First-principles data

Calculations on skippenite (Bi$_{2}$Se$_{2}$Te) (R$\bar{3}$m) ((11$\bar{2}$0) plane strained biaxially by +4.5%) with HSE06+D3 yield a volume of 33.2 Å³ per atom. In experiments on unstrained Bi2Se2Te (R-3m), the volume is 29.43 Å³/atom (diffraction). With r²SCAN+D3(BJ)+SOC, we obtain for PtN2 (Pa-3) (+1.6% biaxial strain in the (001) plane) a hole mass (harmonic mean over directions) of 0.281 m_e, an energy relative to the unstrained cell of 12.06 meV/atom and a mean in-plane stress, positive in tension of 12.51 GPa. Calculations on Pd$_{2}$YGe$_{2}$ (I4/mmm) with LAK yield a density of states within about 0.2 eV of the Fermi level of 0.506 states/eV per atom. With PBEsol+DMFT, we obtain for TiMnCrO6 (P312) (remark: not the ground state) a largest lasting moment of a d shell in the paramagnet of 2.858 μB and a largest instantaneous moment of a d shell of 3.076 μB. Calculations on TaPt2Ni (I-4m2) with DFT-PBEsol yield a bulk modulus of 277 GPa. With MVS, we obtain for AgCaSb (Pnma) (under biaxial strain of +1.5% in the (001) plane, other dimensions fixed) an onset of strong absorption (10 per μm) of 1.959 eV, a reflectance at 589 nm of 42.15 %, a refractive index at 589 nm of 4.537, an extinction coefficient at 589 nm of 0.843, a refractive index at 193 nm of 1.361 and an extinction coefficient at 193 nm of 1.667. Calculations on GaCa$_{2}$NaO$_{4}$ (I$\bar{4}$2m) with RPA@r²SCAN (remark: doubtful: it includes the strain energy of another functional's geometry) yield an energy of formation of -2.56 eV per atom. With B3LYP, we obtain for Fr$_{2}$AsOF$_{5}$ (I4mm) (pressurized to 3 GPa) a calculated band gap of 5.37 eV. Calculations on NiMnYP$_{2}$ (I$\bar{4}$m2) with MACE-MPA-0 (machine-learned potential) yield an elastic constant C44 of 73.75 GPa, a Poisson's ratio (Hill average) of 0.243, a longitudinal speed of sound in a polycrystal of 5.874 km/s, a transverse speed of sound in a polycrystal of 3.421 km/s and an elastic Debye temperature of 466.4 K. Calculations on CBrN (P4/nmm) (pressurized to 1.5 GPa) with r²SCAN+D3(BJ) yield a lowest optical phonon at the zone centre (negative if imaginary) of 82.32 cm⁻¹. Calculations on MoHfO$_{5}$ (Amm2) (pressurized to 2 GPa) with DFT-HSE06 (remark: doubtful) yield a calculated smallest direct gap of 0.462 eV. With DFT-PBEsol, we obtain for Cu$_{2}$Al$_{2}$Rh (P4/m) ((001) plane strained biaxially by -1.5%) a lattice constant a of 6.124 Å, a lattice constant c of 3.442 Å, a density of 7.306 g/cm³, a mean distance to the nearest neighbour of 2.553 Å, a shortest distance from Cu to its first shell of neighbours of 2.537 Å and a longest distance from Cu to its first shell of neighbours of 2.789 Å.